orthorhombic Ni2In3Bi (Fmm2, no. 42) / BEEF-vdW / E_f: 0.0 eV atom⁻¹
cubic Cr6IrRh (Pm-3, no. 200), (001) in-plane biaxial strain of -2% / r2SCAN meta-GGA / mass per unit volume: 10.62 g/cm³ / nearest-neighbor distance averaged over all atoms: 2.309 Å / shortest bond length from Ir to its first coordination sphere: 2.535 Å / longest Ir bond length in the first coordination shell: 2.588 Å / strain perpendicular to the (001) plane: 1.758 %
rhombohedral Ga5AlN4P2 (R3, no. 146) / DFT (PBEsol) / average electron effective mass: 0.14 m0
C6H11NSe5 (P1), at 8 GPa / r²SCAN+D3(BJ)-ATM / cell volume per atom: 10 A^3/atom
orthorhombic AuS2Cl (C222_1, no. 20), [100] axis strained uniaxially by -1% / rev-vdW-DF2 / median ħω of optical transitions: 2.195 eV / E_strained − E_unstrained: 0.829 meV/atom / uniaxial tensile stress (negative in compression): -1.014 GPa
orthorhombic SiGe3C (Imm2, no. 44) / r2SCAN meta-GGA / E_f: 0.4 eV atom⁻¹
tetragonal Sr2PdCoSi2 (P-4m2, no. 115) / DFT (PBEsol) / cell volume per atom: 23 A^3/atom
orthorhombic In3PAs2 (Imm2, no. 44), (001) in-plane biaxial strain of -1.6% / HSE06 hybrid DFT / calculated energy gap: 0.7 eV [observed: unstrained In3PAs2 (alloy, F-43m): band gap = 0.7 eV (0 K, transmission edge and photoluminescence)]
monoclinic VPtTe4 (P2/m, no. 10) / rev-vdW-DF2 / net spin moment: 0.3 μB per atom
wolframite-type ScTaO4 (P2/c, no. 13), [010] axis strained uniaxially by +2.4% / DFT (PBEsol) / cell volume per atom: 12 A^3/atom
SrNbAsO2 (P4/mmm) / HSE06 hybrid DFT (remark: doubtful: it includes the strain energy of another functional's geometry) / E_f: -1.9 eV atom⁻¹
Al2PAs (Pmn21), +2.4% uniaxial strain along [010] / GFN1-xTB (tight binding) / cell volume per atom: 22 A^3/atom
tetragonal Cr2FeGaN (P4/mmm, no. 123), (001) in-plane biaxial strain of +1.2% / DFT-LDA / cell volume per atom: 10 A^3/atom
cubic P (Pm-3m, no. 221) / r²SCAN+D3(BJ) / mass per unit volume: 3.649 g/cm³ / nearest-neighbor distance averaged over all atoms: 2.416 Å / unit-cell parameter a: 2.416 Å / average P-site bond length (first coordination sphere): 2.416 Å [observed: P (phase not stated): density = 1.82 g/cm³ (300 K)]
trigonal Nb2SnSSe5 (P3m1, no. 156) / rev-vdW-DF2 / E_f: -0.7 eV atom⁻¹
Ca2GeAs2 (Cmc21) / r2SCAN meta-GGA / average electron effective mass: 0.30 m0
monoclinic CsH3Cd2S2O10 (C2/m, no. 12) / SevenNet-0 (machine-learned potential) (remark: doubtful: it relaxed to a cell whose proportions differ from the given one's by over 8%) / E_f: -1.4 eV atom⁻¹
tetragonal Sc3ZrNi2 (P4/mmm, no. 123) / HSE06 hybrid DFT / E_f: -0.3 eV atom⁻¹
monoclinic Na6HgSn2 (C2/m, no. 12) / DFT (PBEsol) / E_f: -0.2 eV atom⁻¹
tetragonal SrHfS3 (I4/mcm, no. 140) / MS0 / cell volume per atom: 24 A^3/atom
Co2CuAl4 (R-3m) / HLE17 / calculated energy gap: 0.0 eV
monoclinic VPtSe4 (C2/m, no. 12) / rMGGAC / net spin moment: 0.2 μB per atom
trigonal TaSn2S3Se3 (P3m1, no. 156), lattice parameters set to TaPt2S3Se3 values / r²SCAN+rVV10 / electronic density of states near the Fermi level (within about 0.2 eV): 0.218 states/eV per atom
Ca2Ta2O7 (Fd-3m), +2% biaxial strain in the (001) plane / HSE06 hybrid DFT / calculated minimum direct band gap: 3.676 eV / direction-averaged hole mass mh (harmonic mean): 1.728 m0 / E_strained − E_unstrained: 9.649 meV/atom / mean biaxial stress (tension positive): 6.106 GPa